Calculated properties

tetragonal NdMn2Ge2 (space group I4/mmm) by r2SCAN -> ΔHf -0.62 eV per atom
orthorhombic BaAg2HgF6 (space group Cmmm) by HSE06 -> calculated band gap Eg 2.10 eV
tetragonal Ba3Hf2O7 (space group I4/mmm) by r2SCAN -> ΔHf -3.52 eV per atom
tetragonal Ba16Sc7ZrMo8O48 (space group I4/mmm) by r²SCAN+U -> K0 158 GPa
trigonal Ni2V4O9 (space group P-3c1) by HSE06 -> calculated direct gap Eg^dir 1.46 eV
tetragonal MgIn2GeN4 (space group I-42m) by r²SCAN+rVV10 -> shear modulus μ 69 GPa, elastic modulus 179 GPa
orthorhombic Ti2FeRu2Rh3B2 (space group Pbam) by r2SCAN -> K0 249 GPa
tetragonal CsYSe4 (space group P4/nbm), (112) face by r2SCAN -> specific surface energy 0.37 J m⁻²
Mg2TaN3 (space group Cmc21) by r2SCAN -> theoretical density 5.70 g/cm^3, energy of cohesion 5.56 eV per atom
L12 lanthanum tristannide, (111) face, slab: large by r2SCAN -> Ead of O using r²SCAN -0.145 eV
rhombohedral LaZrN2 (space group R-3m) by r²SCAN+rVV10 -> ΔHf -1.84 eV per atom
monoclinic LiFeGe2O6 (space group C2/c), interstitial O by r²SCAN+U -> single-atom oxygen binding energy in the host -1.76 eV, lattice volume expansion due to a single oxygen interstitial 36.5 Å3, change in total magnetic moment of the cell on adding one O atom 0.00 μ_B
monoclinic Cu2HgSiSeS3 (space group Cm) by HSE06 -> calculated direct gap Eg^dir 1.42 eV, calculated energy gap including spin-orbit interaction 1.42 eV
MnP-type PtGe (space group Pnma), (101) surface by r²SCAN+rVV10 -> work function φ 5.07 eV
NiNb4Se8 (space group P63/mmc) by r²SCAN+rVV10 -> ΔHf -0.97 eV per atom
monoclinic MgCl6 (space group C2/m) by a hybrid's calculation of manganese's light (HSE06 ΔSCF on r²SCAN+U's structure, scaled to measurement) -> luminescence energy of divalent manganese 1.957 eV